- rock-salt lithium chloride in Fm-3m, No. 225: revPBE+D3(BJ) volume 15.7 Å³/atom; vs experimental value: volume = 17.00 Å³/atom (diffraction)
- GaAl3P4 in Cc: GFN1-xTB (tight binding) volume 21.7 Å³/atom
- monoclinic Hf2N2O in C2/c, No. 15: PBEsol volume 12.2 Å³/atom
- orthorhombic distrontium copper trioxide in Immm, No. 71: MACE-MPA-0 (machine-learned potential) volume 14.9 Å³/atom; vs experimental value: volume = 14.54 Å³/atom (diffraction)
- orthorhombic Ni2GaAs in Pmn21, No. 31: PET-OMat-S (machine-learned potential) volume 13.7 Å³/atom
- orthorhombic PdPt5Ge3 in Amm2, No. 38: PET-OMAD-S (machine-learned potential) volume 15.1 Å³/atom
- rhombohedral La4Zr3O12 in R-3, No. 148: PBEsol volume 13.5 Å³/atom
- trigonal SnCd2Se2Te in P3m1, No. 156: SevenNet-l3i5 (machine-learned potential) volume 26.5 Å³/atom
- monoclinic ordered Sn0.5Si0.25Ge0.25SSe in C2, No. 5: MACE-MPA-0 (machine-learned potential) volume 28.6 Å³/atom
- HfTiV2O8 in P2: PBE volume 12.0 Å³/atom
- VSnO4 in Cmmm: PET-OMat-S (machine-learned potential) volume 11.5 Å³/atom
- BaSi in Cmcm: PBEsol volume 30.3 Å³/atom; vs experimental value: volume = 30.97 Å³/atom (diffraction)
- RhSb3 in Im-3: r2SCAN volume 25.2 Å³/atom; vs experimental value: volume = 24.59 Å³/atom (diffraction)
- monoclinic ordered Sn1.5Ge0.5SiN4 in Pm, No. 6: PET-OMat-S (machine-learned potential) volume 13.7 Å³/atom
- orthorhombic PtPdGeSi in Pmn21, No. 31: PBE volume 15.9 Å³/atom
- orthorhombic Ag2GeS3 in Cmc21, No. 36: PBE volume 23.0 Å³/atom; vs experimental value: volume = 22.06 Å³/atom (diffraction)